Calculated properties

Q: What does PBE give for Si5C3 (P-43m, cubic) (+3% biaxial strain parallel to (001))?
A: The crystal density is 2.770 g/cm3, the average nearest-neighbor distance is 2.023 angstrom, the d_min(C–first shell) is 1.992 angstrom, the longest C–X distance (X = first-shell neighbor) is 2.004 angstrom and the lattice strain perpendicular to the (001) planes is -2.164 %.

Q: What does PBE give for AlB2P3 (R32, rhombohedral)?
A: The crystal density is 2.195 g/cm3, the average nearest-neighbor distance is 1.947 angstrom, the a is 5.801 angstrom, the unit-cell parameter c is 22.04 angstrom and the mean first-shell distance ⟨R⟩ for the P site is 1.909 angstrom.

Task: estimate the PBE result for CdCu3S2Se2 (P3m1, trigonal).
Answer: crystal density 5.117 g/cm3, average nearest-neighbor distance 2.342 angstrom, a 3.883 angstrom, unit-cell parameter c 13.05 angstrom and avg. NN distance at the Cu site (4 neighbors) 2.361 angstrom

Q: What does PBE+D3(BJ) give for HgBiO2 (P4mm, tetragonal)?
A: The crystal density is 10.22 g/cm3, the average nearest-neighbor distance is 2.293 angstrom, the a is 3.987 angstrom, the unit-cell parameter c is 4.512 angstrom and the avg. NN distance at the Hg site (4 neighbors) is 2.403 angstrom.

Task: estimate the r2SCAN result for A15 vanadium-gallium (Pm-3n, cubic).
Answer: crystal density 6.859 g/cm3, average nearest-neighbor distance 2.450 angstrom, a 4.759 angstrom and avg. NN distance at the Ga site (12 neighbors) 2.660 angstrom
As measured, it has a density of 6.64 g/cm³ (x-ray lattice parameters) and a = 4.818 Å.

Q: What does PBEsol give for NbRuN2 (P-6, hexagonal)?
A: The crystal density is 8.551 g/cm3, the average nearest-neighbor distance is 2.013 angstrom, the a is 5.114 angstrom, the unit-cell parameter c is 5.710 angstrom and the avg. NN distance at the Nb site (6 neighbors) is 2.146 angstrom.

Q: What does PBE give for ZnAl2Se4 (zinc aluminum selenide) (I-42m, tetragonal)?
A: The crystal density is 4.186 g/cm3, the average nearest-neighbor distance is 2.442 angstrom, the a is 5.493 angstrom, the unit-cell parameter c is 11.44 angstrom and the avg. NN distance at the Al site (4 neighbors) is 2.434 angstrom.
In experiments on ZnAl2Se4 (I-4), the density is 4.37 g/cm³ (direct experimental density, not x-ray).

Task: estimate the PBE result for Ge2C (P3m1).
Answer: crystal density 5.753 g/cm3, average nearest-neighbor distance 2.190 angstrom, a 3.036 angstrom, unit-cell parameter c 22.75 angstrom and avg. NN distance at the C site (4 neighbors) 1.904 angstrom